First-principles data

When HfSiC2 (space group P3m1) (-1.5% biaxial strain in the (11-20) plane) is calculated with PBE, the volume is 13.0 Å³/atom.
When rhombohedral Ni3Co (space group R-3m, #166) is calculated with EAM (force field), the volume is 11.1 Å³/atom.
When monoclinic W2CdMgO8 (space group P2, #3) is calculated with PET-OMat-S (machine-learned potential), the volume is 12.4 Å³/atom.
When tetragonal Pb2SeTe (space group P-4m2, #115) is calculated with PBE+D3, the volume is 43.7 Å³/atom.
When hexagonal MoTiN2 (space group P63/mmc, #194) is calculated with LDA, the volume is 9.5 Å³/atom.
We ran LDA on tetragonal AlGaP2 (space group P-4m2, #115) and found that its volume is 19.9 Å³/atom.
When 4H-Ge (space group P63/mmc) is calculated with GFN1-xTB (tight binding), the volume is 24.4 Å³/atom. When Ge (Fd-3m) is measured, the volume is 22.64 Å³/atom (298 K, diffraction).
We ran MACE-MPA-0 (machine-learned potential) on Hg3Cd3STe5 (space group Pmmm) and found that its volume is 28.2 Å³/atom.
We ran MACE-MPA-0 (machine-learned potential) on HfNbSi2O8 (space group I-4m2) and found that its volume is 11.0 Å³/atom.
We ran PET-OMat-S (machine-learned potential) on monoclinic LaAsP2 (space group C2/m, #12) (under biaxial strain of -1.5% in the (010) plane) and found that its volume is 21.2 Å³/atom.
We ran PBE+D3(BJ) on Bi2Te3-type In2Te3 and found that its volume is 30.0 Å³/atom. As measured, In2Te3 (F-43m) has a volume of 35.18 Å³/atom (diffraction).
We ran rVV10 on tetragonal SnBaO2 (space group P4mm, #99) (remark: doubtful) and found that its volume is 19.0 Å³/atom.
We ran PET-MAD-S 1.6 (machine-learned potential) on magnesite (MgCO3) (under biaxial strain of +2% in the (0001) plane) and found that its volume is 9.5 Å³/atom. When unstrained MgCO3 (R-3c) is measured, the volume is 9.31 Å³/atom (diffraction).
We ran Stillinger-Weber (force field) on ZnS (space group P63mc) (+2% biaxial strain in the (0001) plane) and found that its volume is 20.1 Å³/atom. Experiment gives unstrained ZnS (16-layer polytype, P63mc) a volume of 19.78 Å³/atom (diffraction).
When NaPdCdGa2 (space group P4/nmm) is calculated with PBEsol, the volume is 20.6 Å³/atom.
When monoclinic NiTi3Si4 (space group Pm, #6) (at p = 2.5 GPa) is calculated with PBEsol, the volume is 13.5 Å³/atom.